According to r²SCAN, PtCo7 [Fm-3m, No. 225] has a maximum local moment m_max of 2.04 μ_B, a magnetization of 1.74 T, an unsigned degree of spin polarisation at EF of 68 % and an energy gain of the FM state over the most stable alternative spin configuration of 126 meV per magnetic atom. According to r²SCAN, Fe2Mn3Si3 [Pn-3m, No. 224] (remark: the magnetic order is undecided) has a maximum local moment m_max of 2.72 μ_B, a magnetization of 0.00 T, an unsigned degree of spin polarisation at EF of 0.00 % and an energy gain of the FM state over the most stable alternative spin configuration of -2 meV per magnetic atom. When Fe2Mn3Si3 (P63/mcm) is measured, the ordered moment is 1 μB (for Mn, 20 K, neutron powder diffraction). According to r²SCAN+U, UCa2F8 [I4/mmm, No. 139] (remark: the magnetic order is undecided) has a maximum local moment m_max of 1.71 μ_B, a magnetization of 0.14 T and an energy gain of the FM state over the most stable alternative spin configuration of 0.0 meV per magnetic atom. According to r²SCAN, FeScSi [Pnma, No. 62] has a maximum local moment m_max of 2.43 μ_B, a magnetization of 0.00 T, an unsigned degree of spin polarisation at EF of 0.00 % and an energy gain of the FM state over the most stable alternative spin configuration of -38 meV per magnetic atom. According to r²SCAN, Ba3Ga3Si [Imm2] (remark: the magnetic order is undecided) has a maximum local moment m_max of 0.05 μ_B, a magnetization of 0.02 T and an unsigned degree of spin polarisation at EF of 12 %. According to r²SCAN, CuGd2RbSe4 [Cmcm, No. 63] has a maximum local moment m_max of 6.98 μ_B, a magnetization of 0.00 T and an energy gain of the FM state over the most stable alternative spin configuration of -4 meV per magnetic atom. According to r²SCAN+U, cubic VSrO3 has a maximum local moment m_max of 0.87 μ_B, a magnetization of 0.21 T, an unsigned degree of spin polarisation at EF of 100 % and an energy gain of the FM state over the most stable alternative spin configuration of 26 meV per magnetic atom. At the r²SCAN+U level, α-Ni2P2O7 (remark: the magnetic order is undecided) shows a maximum local moment m_max of 1.74 μ_B, a magnetization of 0.10 T and an energy gain of the FM state over the most stable alternative spin configuration of -1 meV per magnetic atom. At the r²SCAN level, Ni7Ge [Fm-3m] shows a maximum local moment m_max of 0.88 μ_B, a magnetization of 0.51 T, an unsigned degree of spin polarisation at EF of 68 % and an energy gain of the FM state over the most stable alternative spin configuration of 33 meV per magnetic atom. At the r²SCAN level, Co2FeMn [Fm-3m, No. 225] shows a maximum local moment m_max of 3.15 μ_B, a magnetization of 2.31 T, an unsigned degree of spin polarisation at EF of 21 % and an energy gain of the FM state over the most stable alternative spin configuration of 260 meV per magnetic atom. According to r²SCAN, InVTi2 [P4/mmm, No. 123] has a maximum local moment m_max of 1.54 μ_B, a magnetization of 0.00 T, an unsigned degree of spin polarisation at EF of 0.00 % and an energy gain of the FM state over the most stable alternative spin configuration of -22 meV per magnetic atom. According to r²SCAN, Sc6Se5 [R3m, No. 160] (remark: the magnetic order is undecided) has a maximum local moment m_max of 0.15 μ_B, a magnetization of 0.02 T, an unsigned degree of spin polarisation at EF of 2 % and an energy gain of the FM state over the most stable alternative spin configuration of 0.0 meV per magnetic atom.